First-principles data

compound & space group & case & method & result & measured \\
\hline
HgIn2O4 & Fd-3m & - & r2SCAN & νH 0.368; isotropic aggregate VP 4.900 km s⁻¹; aggregate shear-wave velocity VS 2.236 km s⁻¹; Debye temperature from elastic constants 308.6 K & - \\
Mn₄PAs₃ & Pm, monoclinic & +3.6% uniaxial strain along [001] & HSE06 & density of states N(E) averaged over approximately EF ± 0.2 eV 0.389 states/eV per atom; spin polarization near EF -16.07 %; maximum spin magnetic moment on a single atom 3.297 μ_B & - \\
Ti₅Mg₂ & C2/m, monoclinic & +0.75% uniaxial strain along [010] & MS0 & density of states N(E) averaged over approximately EF ± 0.2 eV 1.247 states/eV per atom & - \\
K₂CuAuI₆ & I4/mmm, tetragonal & - & CAM-B3LYP & calculated smallest direct gap 3.655 eV & - \\
2H-TaS₂ & - & -1.2% uniaxial strain along [1-100] & HSE06+D3(BJ) & volume per atom 17.8 Å³ per atom & unstrained TaS2 (P63/mmc): volume = 19.18 Å³/atom (diffraction) \\
PSF3 & Pmn21 & at 8 GPa & HSE06+D3 & calculated smallest direct gap 6.330 eV; hole eff. mass (directional harmonic avg.) 1.313 mₑ & - \\
Al₄Co & Cmmm, orthorhombic & - & PBEsol+DMFT & largest screened d-shell local moment in the paramagnetic phase 0.101 μ_B; maximum short-time (τ = 0) d-shell moment 1.330 μ_B; quasiparticle mass renormalisation 1.170 & - \\
MoRuAl & P-6m2, hexagonal & - & r²SCAN+rVV10 & E_form -0.14 eV/atom & - \\